* Mn2TiO5 (P-1): HSE06 hybrid DFT maximum atomic magnetic moment μ_max 3.34 μ_B, magnetic polarization J 0.00 T, energy of the lowest non-ferromagnetic order relative to the ferromagnetic state -30 meV per magnetic atom
* CoTi2Ta3O12 (Cmmm): r2SCAN meta-GGA maximum atomic magnetic moment μ_max 2.47 μ_B, magnetic polarization J 0.12 T, magnitude of the spin polarization at the Fermi level 96 %, energy of the lowest non-ferromagnetic order relative to the ferromagnetic state 24 meV per magnetic atom
* Sr14Ni7O27 (P321): r2SCAN meta-GGA (remark: the magnetic order is undecided) maximum atomic magnetic moment μ_max 1.63 μ_B, magnetic polarization J 0.04 T, energy of the lowest non-ferromagnetic order relative to the ferromagnetic state 0.0 meV per magnetic atom
* Cu2FeI4 (I-4): r2SCAN+rVV10 maximum atomic magnetic moment μ_max 3.38 μ_B, magnetic polarization J 0.00 T, energy of the lowest non-ferromagnetic order relative to the ferromagnetic state -15 meV per magnetic atom
* cobalt iron silicide (Co2FeSi) (No. 216): r2SCAN meta-GGA maximum atomic magnetic moment μ_max 2.22 μ_B, magnetic polarization J 1.43 T, magnitude of the spin polarization at the Fermi level 44 %, energy of the lowest non-ferromagnetic order relative to the ferromagnetic state 109 meV per magnetic atom; vs measured: Co2FeSi (L21, Fm-3m): saturation magnetisation = 1.508 T; Co2FeSi (L2_1 full Heusler, Fm-3m): ordered moment = 2.6 μB (for Fe, 300 K, XMCD at L2)
* sodium cobalt aluminum antimonide (NaCo8Al6Sb2) (No. 123): r2SCAN meta-GGA maximum atomic magnetic moment μ_max 0.76 μ_B, magnetic polarization J 0.00 T, magnitude of the spin polarization at the Fermi level 0.00 %, energy of the lowest non-ferromagnetic order relative to the ferromagnetic state -11 meV per magnetic atom
* Gd4NiGe3O13 (P63): r2SCAN meta-GGA (remark: the magnetic order is undecided) maximum atomic magnetic moment μ_max 6.91 μ_B, magnetic polarization J 0.00 T, energy of the lowest non-ferromagnetic order relative to the ferromagnetic state 0.0 meV per magnetic atom
* intermetallic Ta4Co6Rh5Ir (No. 119): r2SCAN meta-GGA maximum atomic magnetic moment μ_max 1.43 μ_B, magnetic polarization J 0.33 T, magnitude of the spin polarization at the Fermi level 37 %, energy of the lowest non-ferromagnetic order relative to the ferromagnetic state 9 meV per magnetic atom
* cesium lithium barium arsenide (CsLi3Ba4As3) (No. 156): r2SCAN+rVV10 (remark: the magnetic order is undecided) maximum atomic magnetic moment μ_max 0.12 μ_B, magnetic polarization J 0.03 T, magnitude of the spin polarization at the Fermi level 20 %
* intermetallic ZrCo4Sn (No. 216): r2SCAN meta-GGA maximum atomic magnetic moment μ_max 1.74 μ_B, magnetic polarization J 0.84 T, magnitude of the spin polarization at the Fermi level 97 %, energy of the lowest non-ferromagnetic order relative to the ferromagnetic state 52 meV per magnetic atom
* ytterbium cobalt fluoride (YbCo7F16) (No. 5): r2SCAN+U (remark: the magnetic order is undecided) maximum atomic magnetic moment μ_max 2.70 μ_B, magnetic polarization J 0.13 T, magnitude of the spin polarization at the Fermi level 100 %, energy of the lowest non-ferromagnetic order relative to the ferromagnetic state -10 meV per magnetic atom
* niobium ruthenium boride (Nb7Ru6B8) (No. 71): r2SCAN meta-GGA (remark: the magnetic order is undecided) maximum atomic magnetic moment μ_max 0.64 μ_B, magnetic polarization J 0.06 T, magnitude of the spin polarization at the Fermi level 3 %, energy of the lowest non-ferromagnetic order relative to the ferromagnetic state -3 meV per magnetic atom
* sodium titanium oxide (NaTi5O4) (No. 194): r2SCAN+rVV10 (remark: the magnetic order is undecided) maximum atomic magnetic moment μ_max 0.20 μ_B, magnetic polarization J 0.11 T, magnitude of the spin polarization at the Fermi level 61 %, energy of the lowest non-ferromagnetic order relative to the ferromagnetic state 0.0 meV per magnetic atom
* intermetallic FeNi2Pd3 (No. 65): r2SCAN meta-GGA maximum atomic magnetic moment μ_max 3.46 μ_B, magnetic polarization J 0.90 T, magnitude of the spin polarization at the Fermi level 58 %, energy of the lowest non-ferromagnetic order relative to the ferromagnetic state 58 meV per magnetic atom
* zinc chromium oxide (Zn26CrO27) (No. 225): r2SCANh (remark: the magnetic order is undecided) maximum atomic magnetic moment μ_max 2.51 μ_B, magnetic polarization J 0.07 T
* L1₂-ordered Pd3Ag: r2SCAN meta-GGA (remark: the magnetic order is undecided) maximum atomic magnetic moment μ_max 0.20 μ_B, magnetic polarization J 0.11 T, magnitude of the spin polarization at the Fermi level 15 %, energy of the lowest non-ferromagnetic order relative to the ferromagnetic state 1 meV per magnetic atom